First-principles data

- tetragonal Cu2O4W (I41/amd, #141): r2SCAN+U volume 15 Å³ per atom; vs lab value: Cu2O4W (P1): volume 12.58 Å³/atom (diffraction)
- monoclinic S2Sc4Se3 (C2/m, #12): r2SCAN+rVV10 volume 21 Å³ per atom
- orthorhombic Br3CsCu2 (Cmcm, #63): r2SCAN+rVV10 volume 28 Å³ per atom; vs lab value: volume 29.52 Å³/atom (diffraction)
- monoclinic Ba4Bi2O12ScTa (P2/m, #10): r2SCAN meta-GGA volume 15 Å³ per atom
- CuGaGeSiAs4 (I-4): r2SCAN meta-GGA volume 22 Å³ per atom
- orthorhombic LaO6Rh3 (Pnma, #62): r2SCAN meta-GGA volume 12 Å³ per atom
- cubic GeMg6O8 (Fm-3m, #225): r2SCAN meta-GGA volume 10 Å³ per atom
- rhombohedral Al2GeO9Ti2 (R-3c, #167): r2SCAN meta-GGA volume 9 Å³ per atom
- hexagonal Au3CaCu2 (P6/mmm, #191): DFT (PBEsol) volume 18 Å³ per atom
- monoclinic Bi2O5 (C2/c, #15): r2SCAN+rVV10 volume 13 Å³ per atom
- rhombohedral CaP2Y (R-3m, #166): r2SCAN meta-GGA volume 24 Å³ per atom
- LuCu6Ta7O22 (R-3): r2SCAN meta-GGA volume 12 Å³ per atom
- monoclinic Fe2K2Mn3O10 (C2/m, #12): r2SCAN+U volume 14 Å³ per atom
- cubic As6BaK2 (Pa-3, #205): HSE06 hybrid DFT volume 31 Å³ per atom
- hexagonal Hf3Te4 (P63/m, #176): r2SCAN+rVV10 volume 29 Å³ per atom
- orthorhombic INbO2 (Ama2, #40): r2SCAN+rVV10 volume 19 Å³ per atom